Simulation summary

SrHfO3 (P4/mbm) (+1.5% uniaxial strain along [110]) was studied in DFT-LDA, where its theoretical lowest direct band-gap energy E_dir equals 3.765 eV. Experiment gives SrHfO3 (Pnma) a band gap of 6.1 eV (film, spectroscopic ellipsometry). wurtzite zinc sulfide was studied in HSE06@PBE, where its theoretical Eg equals 3.21 eV. As measured, it has a band gap of 3.91 eV (2H, 2 K, gap at Gamma). Within HSE06@PBE, moganite (SiO2) (C2/c) is found to have a theoretical lowest direct band-gap energy E_dir of 7.766 eV. In experiments on SiO2 (P42/mnm), the optical gap is 8.75 eV (single crystal, 290 K, optical absorption threshold). SnHf2SiO8 (Imm2) was studied in PET-OMat-S (machine-learned potential), where its GH equals 97.57 GPa, its Young's modulus (Voigt–Reuss–Hill average) equals 252.2 GPa, its ν (Hill average) equals 0.292, its longitudinal acoustic velocity (polycrystalline average) equals 6.608 km/s, its speed of sound (shear waves, polycrystal) equals 3.580 km/s and its elastic Debye temperature θD equals 527.2 K. BaYCuCoO5 (P4mm) (under uniaxial strain of +3% in the [100] direction) was studied in GGA-PBEsol (remark: doubtful), where its D(E) averaged from about 0.2 eV below to about 0.2 eV above EF equals 0.422 states/eV per atom, its near-EF spin polarization equals -33.43 % and its energy relative to the unstrained structure equals 6.324 meV per atom. Within GGA-PBEsol, silver cobalt oxide (R-3m) (using the NaCoO2 cell parameters) is found to have a theoretical Eg of 0.19 eV. Within CHGNet 0.3.0 (machine-learned potential), CaTi2GeO6 (Fm-3m) is found to have a wavenumber of the lowest-lying optical phonon at the Brillouin zone centre (negative if imaginary) of -344.4 cm-1. Within SCAN, wurtzite AlAs (P63mc) is found to have a GH of 43.98 GPa, a Young's modulus (Voigt–Reuss–Hill average) of 110.8 GPa, a single-crystal elastic constant C11 of 141.8 GPa, a single-crystal elastic constant C12 of 51.76 GPa and a single-crystal elastic constant C13 of 35.26 GPa. As measured, AlAs (F-43m) has a shear modulus of 44 GPa and a Young's modulus of 116 GPa. CrIr3 (Pm-3m) was studied in GGA-PBE (remark: without LO-TO splitting), where its highest phonon wavenumber at q = 0 (without LO–TO splitting) equals 174 cm-1. Within HSE06 hybrid DFT, Sr2TiSnO6 (I4/m) (under uniaxial strain of +1% in the [001] direction) is found to have a theoretical Eg of 4.34 eV. Within GGA-PBE, Ru2Co4NiPt (P2/m) is found to have a D(E) averaged from about 0.2 eV below to about 0.2 eV above EF of 1.478 states/eV per atom, a near-EF spin polarization of -21.27 % and a max. atomic spin moment ms of 1.789 μ_B. Within r2SCAN meta-GGA, ScY (R-3m) (using the CeY cell parameters) is found to have a theoretical Eg of 0.00 eV. Within SCAN, In2AlPSb2 (C2/m) is found to have a D(E) averaged from about 0.4 eV below to about 0.4 eV above EF of 0.295 states/eV per atom. CrMoN2 (Pmm2) was studied in MACE-MPA-0 (machine-learned potential), where its bulk elastic modulus equals 346 GPa. Within PET-OMAD-S (machine-learned potential), B4PSb3 (Cm) is found to have an atomic volume of 16.1 A^3/atom. Within PET-MAD-S 1.6 (machine-learned potential), HfNbTi2Si4 (Pmmm) (remark: without LO-TO splitting) is found to have a highest phonon wavenumber at q = 0 (without LO–TO splitting) of 384 cm-1.